Computed values

As measured, unstrained Pt (Fm-3m) has a volume of 15.08 Å³/atom (diffraction). face-centered cubic Pt (uniaxial strain ε = -3.6% along [001]) was studied in LAK, where its volume equals 16.0 Å^3/atom.
As measured, Sb2Se3 (Pnma) has a formation enthalpy of -128.7 kJ/mol (298.15 K). Within PBEsol+D3(BJ), Sb2Se3 (P-3m1, No. 164) is found to have an E_f of -0.26 eV atom⁻¹.
When SnAu (P63/mmc) is measured, the formation enthalpy is -0.158 eV/atom (hexagonal, 298 K). Within GGA-PBEsol, delta-SnAu is found to have an E_f of -0.21 eV atom⁻¹.
Within GGA-PBEsol, RuK2O2F4 (C2/m, No. 12) is found to have a calculated minimum vertical band gap of 1.048 eV.
Within HSE06, Hf2La2O5Se2 (I4/mmm, No. 139) ((001) biaxial strain, ε = -0.75%) is found to have a calculated minimum vertical band gap of 2.742 eV.
Co2NpGe2 (I4/mmm, No. 139) was studied in r²SCAN, where its mean density of states in a window of roughly ±0.2 eV centred on E_F equals 1.311 states/eV per atom, its spin polarisation near the Fermi level equals 62.58 % and its largest local magnetic moment (spin contribution) equals 3.465 Bohr magnetons.
Within r²SCAN, NiFeMo6Nb8 (Fmmm, No. 69) is found to have a calculated bandgap of 0.00 eV.
Measurements on Fe2MgO4 (Fd-3m) find an ordered moment of 2.48 μB (spinel, for Fe, Fe3+ on octahedral B site, 14 mol% Mg on A sites, neutron diffraction). spinel Fe2MgO4 was studied in LDA (remark: not the ground state), where its mean density of states in a window of roughly ±0.4 eV centred on E_F equals 1.022 states/eV per atom, its spin polarisation near the Fermi level equals -14.79 % and its largest local magnetic moment (spin contribution) equals 3.397 Bohr magnetons.
Within HSE06, Ni7Si (P-6m2, No. 187) (remark: doubtful: the cells may be in different spin or electronic states, so their differences needn't come from the stated change) is found to have a volume of 10.9 Å^3/atom.
Within SG4, SnMg2S4 (I-42m, No. 121) is found to have an E_f of -0.87 eV atom⁻¹.
Within r²SCAN, ordered LiVSe1.5S0.5 (P3m1, No. 156) (remark: doubtful: the gap is so narrow that the bands may be inverted) is found to have a CBM effective mass of 0.93 mₑ.
Within HSE06, TiPt2Al (P4/mmm) (-3% biaxial strain in the (001) plane) is found to have a calculated bandgap of 0.00 eV.